Calculated properties

PBEsol predicts that an ultrathin sheet of Ga4In2Se3S3 (+6% uniaxial strain along the shortest lattice vector, other dimensions fixed) (remark: doubtful) has a smallest first-neighbour distance of gallium of 2.315 angstrom.
PBE predicts that Ca2TiSiO6 (Fm-3m) has an electron band mass of 0.98 m_0.
MACE-MPA-0 (machine-learned potential) gives niobium oxide (Nb2O5) (P2/m, No. 10) (remark: doubtful) a cell volume per atom of 14.5 Å³ per atom. Experiment gives Nb2O5 (C2/c) a volume of 11.91 Å³/atom (diffraction).
PBEsol predicts that Zn2AsI (R3m) (remark: without LO-TO splitting) has a maximum zone-center phonon frequency (no LO-TO splitting) of 262 1/cm.
PBEsol predicts that lanthanum lutetium oxide (LaLuO3) (P3m1, No. 156) ((0001) in-plane biaxial strain of -1%) has a calculated bandgap energy of 4.07 eV. Experiment gives LaLuO3 (Pnma) an optical gap of 5.6 eV (at an unstated temperature, on a single crystal).
LDA gives AlB2-type YSi2 ((0001) in-plane biaxial strain of +3%) a cell volume per atom of 18.7 Å³ per atom. In the lab, unstrained YSi2 (P6/mmm) shows a volume of 17.71 Å³/atom (diffraction).
PBE+D3(BJ) gives ZnPbNCl (P3m1, No. 156) a ΔH_f of -0.20 eV/atom.
PBE gives SbNbTe4 (P-6m2, No. 187) (remark: doubtful: it includes the strain energy of another functional's geometry) a ΔH_f of -0.10 eV/atom.
PBE gives cubic perovskite TiBaO3 ((001) plane strained biaxially by +2.4%, remaining dimensions unchanged) a total energy per atom referenced to zero strain of 15.96 meV/atom and an average in-plane stress (σ_xx + σ_yy)/2 (tensile > 0) of 7.919 GPa.
PBE predicts that intermetallic FeCoPtNi (Pmmm, No. 47) (remark: doubtful: it includes the strain energy of another functional's geometry) has a ΔH_f of -0.14 eV/atom.
rVV10 gives ordered W0.5Mo0.5S2 (P-6m2, No. 187) (using the WMoSe4 cell parameters) (remark: without LO-TO splitting) a maximum zone-center phonon frequency (no LO-TO splitting) of 417 1/cm.
PBEsol+D3(BJ) predicts that H2SeO3 (P1, No. 1) (external pressure of 2 GPa) has a directional harmonic mean hole mass ⟨1/m_h*⟩⁻¹ of 2.198 m_0.
PBE predicts that intermetallic TiWAl6 (P4/mmm, No. 123) has an elastic stiffness c33 of 262.2 GPa, an elastic stiffness c44 of 99.47 GPa, a VRH Poisson's ratio of 0.203, a longitudinal sound velocity v_l (polycrystalline) of 6.862 km s⁻¹, a polycrystalline shear wave velocity of 4.189 km s⁻¹ and an elastic Debye temperature θ_D of 553.1 K.
GW (G0W0@PBE) gives YInAlN3 (P3m1) (-3% biaxial strain in the (0001) plane) a calculated bandgap energy of 2.03 eV.
PBEsol gives gold indium antimonide (Au4InSb) (F-43m, No. 216) (external pressure of 8 GPa) a unit cell dimension a of 7.704 angstrom, a density ρ of 14.88 g/cm3, a mean nearest-neighbour distance of 2.880 angstrom, a smallest first-neighbour distance of antimony of 3.194 angstrom, a longest Sb bond length in the first coordination shell of 3.336 angstrom and a (V − V_0)/V_0 of -5.527 %.
PBEsol gives hafnium titanium vanadium oxide (Hf2TiVO8) (P2, No. 3) a ΔH_f of -3.17 eV/atom.